DFT results

TaRuP2 (Pmm2) by GGA-PBEsol => density 10.07 g/cm³, mean distance to the nearest neighbour 2.439 Å, lattice constant a 3.151 Å, lattice constant b 3.351 Å, lattice constant c 5.373 Å, mean distance from the Ru site to its 6 nearest neighbours 2.424 Å
GeBi2SeTe3 (Imm2) by GGA-PBE => density 6.513 g/cm³, mean distance to the nearest neighbour 2.844 Å, lattice constant a 6.066 Å, lattice constant b 6.239 Å, lattice constant c 12.83 Å, mean distance from the Bi site to its first shell of neighbours 3.093 Å
K2AuTlI6 (P4/mmm) by GGA-PBE => density 4.661 g/cm³, mean distance to the nearest neighbour 3.135 Å, lattice constant a 6.073 Å, lattice constant c 11.99 Å, mean distance from the Tl site to its 6 nearest neighbours 3.104 Å
MgLa4P4O (P-43m) by GGA-PBEsol => density 5.019 g/cm³, mean distance to the nearest neighbour 2.400 Å, lattice constant a 6.199 Å, mean distance from the La site to its first shell of neighbours 2.337 Å
Re2AuGa (P4/mmm) by r²SCAN => density 17.76 g/cm³, mean distance to the nearest neighbour 2.643 Å, lattice constant a 3.006 Å, lattice constant c 6.615 Å, mean distance from the Au site to its 14 nearest neighbours 2.934 Å
GeBi3SbS7 (P3m1) by rVV10 => density 5.674 g/cm³, mean distance to the nearest neighbour 2.777 Å, lattice constant a 4.032 Å, lattice constant c 21.73 Å, mean distance from the S site to its first shell of neighbours 2.859 Å
GeSSe (P3m1) by PBE+D3(BJ) => density 4.888 g/cm³, mean distance to the nearest neighbour 2.480 Å, lattice constant a 3.507 Å, lattice constant c 5.857 Å, mean distance from the Ge site to its 6 nearest neighbours 2.495 Å [lab value: GeSSe (α): density 4 g/cm³]
Ga2InAl2N5 (R3m) by GGA-PBEsol => density 6.561 g/cm³, mean distance to the nearest neighbour 2.099 Å, lattice constant a 2.995 Å, lattice constant c 36.98 Å, mean distance from the Ga site to its 6 nearest neighbours 2.112 Å
ScBN2 (P-3m1) by r²SCAN+rVV10 => density 3.516 g/cm³, mean distance to the nearest neighbour 1.836 Å, lattice constant a 2.931 Å, lattice constant c 10.63 Å, mean distance from the Sc site to its 3 nearest neighbours 1.916 Å
Sr3ZrRuO7 (I4mm) by GGA-PBE => density 5.448 g/cm³, mean distance to the nearest neighbour 2.164 Å, lattice constant a 4.075 Å, lattice constant c 20.82 Å, mean distance from the Zr site to its 6 nearest neighbours 2.064 Å
Rb2KVF6 (Fm-3m) by GGA-PBEsol => density 3.600 g/cm³, mean distance to the nearest neighbour 2.231 Å, lattice constant a 8.845 Å, mean distance from the V site to its 6 nearest neighbours 1.935 Å [lab value: density 3.59 g/cm³ (elpasolite, powder), a = 8.855 Å]
HfNiGe (F-43m) by GGA-PBEsol => density 10.56 g/cm³, mean distance to the nearest neighbour 2.510 Å, lattice constant a 5.797 Å, mean distance from the Ge site to its 4 nearest neighbours 2.510 Å